Computed values

1. orthorhombic GeSi7 (space group Amm2): PET-OMAD-S (machine-learned potential) volume 20.3 Å³ per atom
2. orthorhombic lead(II) oxide (space group Pmn2_1), -1.6% isotropic strain within the (010) plane: DFT-LDA (remark: doubtful) volume 17.5 Å³ per atom [expt.: unstrained PbO (P4/nmm): volume 19.64 Å³/atom (2 K, diffraction)]
3. monoclinic TaNbO5 (space group Pm), -1% [100] uniaxial strain: PET-MAD-S 1.6 (machine-learned potential) volume 13.7 Å³ per atom
4. orthorhombic InB3N4 (space group Imm2): optB88-vdW volume 11.4 Å³ per atom